Calculated properties

With PBEsol, we obtain for AlRhRu [Cmcm] a formation energy from the elements of -0.22 eV/atom.
Calculations on MoCo3 [Pmmn] with SevenNet-0 (machine-learned potential) yield a formation energy from the elements of -0.13 eV/atom. Experimentally, MoCo3 (P63/mmc) has a formation enthalpy of -21.2 kJ/mol (298 K, solid-electrolyte emf data).
With MACE-MPA-0 (machine-learned potential), we obtain for TiCdTl₂S₄ [I4̄2m] a formation energy from the elements of -0.76 eV/atom.
With LDA, we obtain for C₁₅H₁₀O₂ [P1̄] (remark: doubtful: it includes the strain energy of another functional's geometry) a formation energy from the elements of -0.17 eV/atom.
With r2SCAN, we obtain for RuN4 [P-1] (remark: doubtful) a formation energy from the elements of 0.59 eV/atom.
Calculations on Mo2STe3 [P-6m2] (P3m1 order with 12% unlike pairs) with LAK (remark: doubtful: it includes the strain energy of another functional's geometry) yield a formation energy from the elements of -0.34 eV/atom.
With HSE06, we obtain for La2ScAlO6 [C2/m] a formation energy from the elements of -3.55 eV/atom.
Calculations on Sc₅P₄Sb [R3̄m] with HSE06 (remark: doubtful: it includes the strain energy of another functional's geometry) yield a formation energy from the elements of -1.57 eV/atom.
Calculations on IrSnTe4 [P2/m] with rVV10 yield a formation energy from the elements of -0.19 eV/atom.
Calculations on Pb₂SnHg₃As₃Sb₃ [Cm] with HSE06 yield a formation energy from the elements of 0.05 eV/atom.
Calculations on Mg₅Sr [P6/mmm] with r2SCAN yield a formation energy from the elements of -0.05 eV/atom.
Calculations on Si₃O₄ [Pbam] with HSE06 (remark: doubtful: it includes the strain energy of another functional's geometry) yield a formation energy from the elements of -1.94 eV/atom.
Calculations on VKCs₂I₆ [Fm3̄m] with AM05 (remark: doubtful: it includes the strain energy of another functional's geometry) yield a formation energy from the elements of -1.33 eV/atom.
With LDA, we obtain for PbB₂ZrO₆ [R3̄] a formation energy from the elements of -2.93 eV/atom.
With r2SCAN+D3(BJ)-ATM, we obtain for RhV₃Ta₂ [R3̄m] a formation energy from the elements of -0.29 eV/atom.
Calculations on Zr3NbAl2C2 [P3m1] with LAK (remark: doubtful: it includes the strain energy of another functional's geometry) yield a formation energy from the elements of -0.68 eV/atom.
Calculations on Cu₃Co₂Rh₂Ir [Fmmm] with MACE-MPA-0 (machine-learned potential) yield a formation energy from the elements of 0.13 eV/atom.
Calculations on AlGaSb₂ [Pmm2] with PET-OMAD-S (machine-learned potential) yield a formation energy from the elements of -0.12 eV/atom.
Calculations on Y2IrCo [P4/mmm] with revTPSS yield a formation energy from the elements of -0.42 eV/atom.
Calculations on Zn₅MgS₃Te₃ [P3m1] with MACE-MPA-0 (machine-learned potential) yield a formation energy from the elements of -0.64 eV/atom.
Calculations on copper molybdate-III with r2SCAN (remark: not the ground state) yield a formation energy from the elements of -1.65 eV/atom. Experimentally, it has a formation enthalpy of -225 kcal/mol, or -1.63 eV/atom (298 K).
Calculations on Pb₅Se₄Te [R3m] with AM05 (remark: doubtful: it includes the strain energy of another functional's geometry) yield a formation energy from the elements of -0.33 eV/atom.
Calculations on Hg₂ZnMg₃S₄Se₂ [P1] with HSE06 (remark: doubtful: it includes the strain energy of another functional's geometry) yield a formation energy from the elements of -0.99 eV/atom.
Calculations on AlZn₂Y [P6₃/mmc] with MS-PBEl yield a formation energy from the elements of -0.39 eV/atom.